DFT results

Compound	Symmetry	System	Method	Remark	Result	experiment
monoclinic RbAgZnS2	C2/c, no. 15	-	r2SCAN meta-GGA	-	average nearest-neighbor distance at the 4-coordinate Ag site 2.619 Å	-
orthorhombic AuSnSb2	Cmmm, no. 65	pressure: 0.5 GPa	DFT (PBEsol)	-	average Fermi velocity 9.416 10⁵ m/s	-
MgHgSn2As4	I-4	-	MACE-MPA-0 (machine-learned potential)	-	formation energy per atom -0.14 eV per atom	-
tetragonal AlP (aluminum monophosphide)	P4_2/mnm, no. 136	-	r2SCAN meta-GGA	-	formation energy per atom -0.68 eV per atom	AlP (F-43m): formation enthalpy = -160 kJ/mol (298 K, thermochemical tables)
orthorhombic Cd3Hg3Se2Te4	C222, no. 21	-	PBE0	doubtful: it includes the strain energy of another functional's geometry	mixing energy relative to Hg3SeTe2 and Cd3SeTe2 in the I-4m2 structure 3.345 meV/atom	-
hexagonal barium difluoride	-	-	BLYP	-	energy difference ΔE with respect to the fluorite structure 155.3 meV/atom	-
CoAl	R-3m	-	r2SCAN meta-GGA	-	electronic density of states near the Fermi level (within about 0.4 eV) 0.452 states/eV per atom; G_Hill 140.7 GPa; Hill-averaged Young's modulus 341.8 GPa; C11 399.9 GPa; C12 107.5 GPa; C13 90.58 GPa	CoAl (B2, Pm-3m): Young's modulus = 294 GPa
monoclinic Sc6Si2TeSe3	C2, no. 5	-	r2SCAN meta-GGA	-	formation energy per atom -1.46 eV per atom	-
cubic AlSb (aluminium antimonide)	F-43m, no. 216	pressure: 1 GPa	MS-PBEl	-	volume 29.5 A^3/atom	AlSb (F-43m) at ambient pressure: volume = 28.86 Å³/atom (diffraction)
TaS	P-6m2	-	DFT (PBEsol)	-	ΘD (elastic) 395.3 K	-
tetragonal Mg2AgInSe4	I-42m, no. 121	biaxially strained by +1.5% in the (100) plane	EV93	-	relative permittivity εr (electronic contribution, averaged over directions) 5.493; isotropically averaged refractive index n(λ → ∞) 2.344	-
TiNi2Al	P4/mmm	-	RPA@r2SCAN	-	formation energy per atom -0.48 eV per atom	-
SnSiGe4N8	Pm	-	HSE06 hybrid DFT	-	formation energy per atom -0.13 eV per atom	-
RbNaS	P4/nmm	+1% uniaxial strain along [001], other dimensions held	DFT (PBEsol)	-	E(ε) − E(0) 0.163 meV/atom; uniaxial stress σ (positive in tension) 0.362 GPa	-
NbNi3	Pmmn	+2% uniaxial strain along [010]	DFT (PBEsol)	-	electronic density of states near the Fermi level (within about 0.2 eV) 0.677 states/eV per atom; E(ε) − E(0) 4.376 meV/atom; uniaxial stress σ (positive in tension) 5.656 GPa	-
cubic Co3Ni	Pm-3m, no. 221	pressure: 4.5 GPa	r2SCAN meta-GGA	-	electronic density of states near the Fermi level (within about 0.2 eV) 0.757 states/eV per atom; average Fermi velocity 3.757 10⁵ m/s; spin polarization near EF -67.86 %; max. atomic spin moment ms 1.952 μB	-
Cs3F2Br	P-3m1	-	HISS	-	calculated bandgap energy 5.95 eV	-
rhombohedral La4Zr	R-3m, no. 166	pressure: 2 GPa	DFT (PBEsol)	-	calculated bandgap energy 0.00 eV	-
hexagonal Ru7Ir	P-6m2, no. 187	-	r2SCAN meta-GGA	-	ρ 13.75 g/cc; mean distance to the closest neighbouring atom 2.639 Å; lattice parameter along the a axis 2.707 Å; c-axis length 17.12 Å; average nearest-neighbor distance at the 12-coordinate Ir site 2.697 Å	-
rhombohedral Pt2Au3	R-3m, no. 166	-	HSEsol	-	volume 16.0 A^3/atom	-
monoclinic ScInAl2N4	C2/m, no. 12	pressure: 4 GPa	PET-OMat-S (machine-learned potential)	-	orientation-averaged phonon thermal conductivity at 300 K 12.71 W/m·K; lattice thermal conductivity (κxx + κyy + κzz)/3 at 300 K with one isotope per element 12.72 W/m·K	-
hexagonal LaLuO3 (lanthanum lutetium oxide)	P6_3/mmc, no. 194	-	HSE06 hybrid DFT	-	calculated lowest direct bandgap 4.832 eV	LaLuO3 (perovskite, Pnma): optical gap = 5.6 eV
orthorhombic RbKAu2SeS	Amm2, no. 38	biaxially strained by -1% in the (001) plane	r2SCAN meta-GGA	-	lattice parameter along the a axis 6.653 Å; b 6.546 Å; c-axis length 8.256 Å; ρ 5.815 g/cc; mean distance to the closest neighbouring atom 2.675 Å; d_min(S–first shell) 2.318 Å	-
hexagonal Mo2BSi	P6_3/mmc, no. 194	-	r2SCAN meta-GGA	-	e-ph resistivity at 300 K (I ∥ ab) 30.23 uOhm cm; phonon-limited resistivity along the c axis at 300 K 26.00 uOhm cm; EPC constant λ 0.590; mean free path of electrons at 300 K 4.765 nm	-
L21 MnFe2Ga	Fm-3m	-	PET-OMat-S (machine-learned potential)	not the ground state	volume 11.5 A^3/atom	-
orthorhombic SnHgSe2	Pmmn, no. 59	-	r2SCAN+rVV10	-	calculated bandgap energy 0.00 eV	-
monoclinic HfZr2S6	C2/m, no. 12	-	AM05	doubtful: it includes the strain energy of another functional's geometry	mixing energy relative to ZrS2 and HfS2 in the C2/m structure -0.122 meV/atom	-
orthorhombic TiMoSi	Fmmm, no. 69	-	HSE06 hybrid DFT	-	electronic density of states near the Fermi level (within about 0.2 eV) 0.609 states/eV per atom	-
orthorhombic MnFeNiGa	Imm2, no. 44	-	DFT (PBEsol)	-	calculated bandgap energy 0.00 eV	-
Mg3AuAg2	P4/mmm	-	r2SCAN+SOC	-	electronic density of states near the Fermi level (within about 0.2 eV) 0.276 states/eV per atom	-
cubic LiTiPdIn	F-43m, no. 216	-	DFT (PBEsol)	doubtful	relative permittivity εr (electronic contribution, averaged over directions) 24.82; isotropically averaged refractive index n(λ → ∞) 4.981	-
orthorhombic Hf3VCN3	Pmmm, no. 47	-	DFT (PBEsol)	-	spin polarization near EF 27.66 %; G_Hill 177.4 GPa; Hill-averaged Young's modulus 443.5 GPa; polycrystalline Poisson's ratio ν (Hill average) 0.250; longitudinal wave speed cL in a polycrystal 6.645 km s⁻¹; S-wave velocity of the polycrystalline material 3.836 km s⁻¹	-